First-principles data

crystal; symmetry; system; method; remark; result; lab value
AgRbCs4O2Se; P4/mmm, no. 123; -; SevenNet-l3i5 (machine-learned potential); -; mean atomic volume 38.0 A^3/atom; -
Sn3ZrSe6Te2; P3m1, no. 156; -; MS-PBEl; -; DOS near EF (about ±0.4 eV) 0.215 states/eV per atom; -
In4Au3AgO8; R-3m, no. 166; -; r2SCAN; -; enthalpy of formation -1.20 eV atom⁻¹; -
Ba2KO6I; R-3, no. 148; -; r2SCAN50; -; calculated energy gap 8.38 eV; -
InNi2; Pnma, no. 62; uniaxial strain ∥ [001]: +0.5%; PET-MAD-S 1.6 (machine-learned potential); -; "energy relative to the unstrained structure 0.164 meV atom⁻¹; applied uniaxial stress (σ > 0 for tension) 0.764 GPa"; -
InTlTi6N2; P4/mmm, no. 123; -; vdW-DF2; -; mean atomic volume 15.8 A^3/atom; -
IrNi4; Immm; -; PET-OMat-S (machine-learned potential); -; incompressibility 217 GPa; -
NaHg2AlS4; I-42m; -; PET-OMat-S (machine-learned potential); -; "G_VRH 13.23 GPa; E_Hill 36.14 GPa; single-crystal elastic constant C11 64.39 GPa; single-crystal elastic constant C12 39.70 GPa; single-crystal elastic constant C13 40.43 GPa; single-crystal elastic constant C33 44.57 GPa"; -
PbRh2Cr; I4/mmm, no. 139; -1% (001) biaxial strain; r2SCAN; -; mean atomic volume 15.8 A^3/atom; -
TaBiBa2O6; C2/m, no. 12; -4.5% strain along the [010] axis, no transverse cell relaxation; PBE0; -; calculated energy gap 3.92 eV; TaBiBa2O6 (R-3): band gap 3.2 eV (film, 40 nm, optical absorption)
Sn4SiC5; R3m, no. 160; -; rev-vdW-DF2; -; DOS near EF (about ±0.2 eV) 0.199 states/eV per atom; -
SnMgLi2S4; I-4, no. 82; -; LDA; -; electron effective mass m* 0.38 m0; -
As7PS12; Pm, no. 6; cell parameters taken from Sb7PS12; r2SCAN+D3(BJ); -; directionally averaged hole effective mass (harmonic mean) 1.317 m0; -
Sr2FeTaO6; P4/mmm; +1% biaxial strain in the (001) plane; LAK; -; magnetic moment 0.49 Bohr magnetons per atom; -
YCaB2Se6; R-3, no. 148; -; WC; -; calculated energy gap 0.00 eV; -
Sc2S2Te; Immm; -; PBEsol; without LO-TO splitting; highest phonon wavenumber at q = 0 (without LO–TO splitting) 331 1/cm; -